Simulation summary

Q: What does DFT-r2SCAN give for Ag₂Ga₂Te₃S (C2)?
A: The formation energy is -0.4 eV/atom.

Q: What does MACE-MPA-0 (machine-learned potential) give for Rb2TaCl6 (Fm-3m) (remark: without LO-TO splitting)?
A: The highest zone-center phonon is 306 cm-1.

Q: What does vdW-DF give for Ca₂CdZnSe₂S₂ (C2)?
A: The calculated smallest direct gap is 1.854 eV.

Q: What does DFT-r2SCAN give for AuAg4 (I4/m) (at 2.5 GPa)?
A: The lattice constant a is 6.434 Å, the lattice constant c is 4.099 Å, the density is 12.30 g/cm³, the mean distance to the nearest neighbour is 2.874 Å, the shortest distance from Ag to its first shell of neighbours is 2.874 Å and the longest distance from Ag to its first shell of neighbours is 2.890 Å.

Task: estimate the DFT-PBEsol result for Sn4GeSi3 (Pmm2).
Answer: elastic Debye temperature 281.2 K

Task: estimate the DFT-PBEsol result for Sc₂FeCuCo₄C₂ (I4/mmm).
Answer: density of states within about 0.2 eV of the Fermi level 0.596 states/eV per atom

Task: estimate the DFT-r2SCAN result for ZnCd3Te4 (P3m1) (remark: without LO-TO splitting).
Answer: highest zone-center phonon 179 cm-1

Q: What does DFT-HSE06 give for ScGa₂ (P2₁/m)?
A: The volume is 19 Å³/atom.
Experimentally, ScGa2 (Imma) has a volume of 18.06 Å³/atom (diffraction).

Task: estimate the DFT-PBEsol result for BaNaMg₂In₂ (P3̄m1).
Answer: resistivity times mean free path, ρλ (in the basal plane) 16.04 10⁻¹⁶ Ω m², resistivity times mean free path, ρλ (along c) 28.33 10⁻¹⁶ Ω m², Poisson's ratio (Hill average) 0.271, longitudinal speed of sound in a polycrystal 3.431 km/s, transverse speed of sound in a polycrystal 1.924 km/s and elastic Debye temperature 206.2 K

Task: estimate the DFT-PBEsol result for Ga₂Al₃P₅ (Cm) (using the Ga₂Al₃As₅ cell parameters) (remark: without LO-TO splitting).
Answer: highest zone-center phonon 384 cm-1

Task: estimate the DFT-HSE06 result for IrPt3Sn8 (Pm-3m).
Answer: formation energy -0.5 eV/atom

Q: What does DFT (LDA) give for Ag2HgSiTe4 (I-42m)?
A: The formation energy is 0.0 eV/atom.

Task: estimate the DFT-PBEsol result for Pt₂AuIn (P4/mmm).
Answer: volume 16 Å³/atom

Q: What does GW (G₀W₀@r²SCAN) give for MgTiRhGa (F-43m)?
A: The calculated smallest direct gap is 1.546 eV.

Task: estimate the rev-vdW-DF2 result for BaAl2Zn2 (I4/mmm).
Answer: lowest optical phonon at the zone centre (negative if imaginary) 99.80 cm⁻¹

Q: What does DFT-HSE06 give for H₂Ba₂SOI₂ (Cm) (using the H₂Pb₂SOI₂ cell parameters)?
A: The calculated smallest direct gap is 3.812 eV.

Task: estimate the PET-OMAD-S (machine-learned potential) result for In₂Al₃As₄Bi (R3m).
Answer: formation energy -0.2 eV/atom

Task: estimate the DFT-r2SCAN result for MgY₂GeO₆ (R3̄) (remark: without LO-TO splitting).
Answer: highest zone-center phonon 735 cm-1

Task: estimate the DFT-r2SCAN result for CsRbV₂N₄ (F4̄3m) (uniaxial strain ∥ [110]: -2%).
Answer: energy relative to the unstrained cell 2.841 meV/atom and uniaxial stress, positive in tension -2.548 GPa

Q: What does WC give for Sn₃Pb₂Si₃ (P3m1) (using the Sn₃Ge₂Si₃ cell parameters)?
A: The density of states within about 0.2 eV of the Fermi level is 0.133 states/eV per atom.

Task: estimate the DFT-r2SCAN result for Si3Se4 (Pbam) (-0.8% uniaxial strain along [010]).
Answer: volume 22 Å³/atom

Q: What does DFT-r2SCAN give for ZnIn₂S₂Se₂ (P1) (pressure: 4 GPa)?
A: The calculated smallest direct gap is 1.767 eV.

Task: estimate the DFT-HSE06 result for Zr₃TiN₄O₂ (Cm).
Answer: calculated band gap 2.4 eV

Task: estimate the PET-OMat-S (machine-learned potential) result for CuAl2-type Zr₂Ni (uniaxial strain ∥ [110]: +1.5%).
Answer: volume 18 Å³/atom
In the lab, unstrained Zr2Ni (I4/mcm) shows a volume of 18.32 Å³/atom (diffraction).